Simulation summary

At the LDA level, SrCaZn2Si2 (P-3m1) shows a cell volume per atom of 21.0 Å^3/atom.

As measured, Li3PO4 (Pnma) has a volume of 9.83 Å³/atom (diffraction). At the HSE06 level, Li₃PO₄ (P4̄3m) shows a cell volume per atom of 15.3 Å^3/atom.

When unstrained Ga2O3 (C2/m) is measured, the volume is 10.44 Å³/atom (273 K, diffraction). According to r2SCAN, Rh2O3(II)-type Ga₂O₃ (-1% biaxial strain in the (100) plane) has a cell volume per atom of 9.3 Å^3/atom.

At the vdW-DF-cx level, D03 Mg₃Y shows a cell volume per atom of 24.2 Å^3/atom.

According to r2SCAN+rVV10, WSnSe₃Te (P3m1) has a cell volume per atom of 24.2 Å^3/atom.

According to HSE06, ordered Mo₀.₇₅W₀.₂₅Se₃ (R3̄) has a cell volume per atom of 21.4 Å^3/atom.

At the LDA level, SrNbIr₂Al (I4̄m2) shows a cell volume per atom of 19.3 Å^3/atom.

At the r2SCAN+rVV10 level, ZrRuFeSn (F4̄3m) (+0.8% uniaxial strain along [110]) shows a cell volume per atom of 15.8 Å^3/atom.

In the lab, RbCdCl3 (Pnma) shows a volume of 26.90 Å³/atom (diffraction). According to PBEsol, RbCdCl₃ (P6₃/mmc) has a cell volume per atom of 28.3 Å^3/atom.

In experiments on BaSiF6 (R-3m), the volume is 13.08 Å³/atom (diffraction). At the HSE06 level, BaSiF6 (R-3m) shows a cell volume per atom of 13.3 Å^3/atom.

Experimentally, SrO2 (I4/mmm) has a volume of 13.76 Å³/atom (diffraction). At the BEEF-vdW level, SrO₂ (Immm) shows a cell volume per atom of 16.0 Å^3/atom.

As measured, unstrained Cu (Fm-3m) has a volume of 11.83 Å³/atom (diffraction). According to LDA, Cu (Fm-3m) (+2% uniaxial strain along [110]) has a cell volume per atom of 10.9 Å^3/atom.

At the optPBE-vdW level, MgAu2S4 (I41/a) shows a cell volume per atom of 19.9 Å^3/atom.

According to Stillinger-Weber (force field), Zn₃Se₂Te (Pmm2) has a cell volume per atom of 24.7 Å^3/atom.

According to PBEsol, Ba₂BiNbO₆ (R3̄) (-2% biaxial strain in the (0001) plane) has a cell volume per atom of 15.2 Å^3/atom.

According to PBEsol, ordered La₂PtSi₀.₅Ge₂.₅ (Fmm2) has a cell volume per atom of 22.3 Å^3/atom.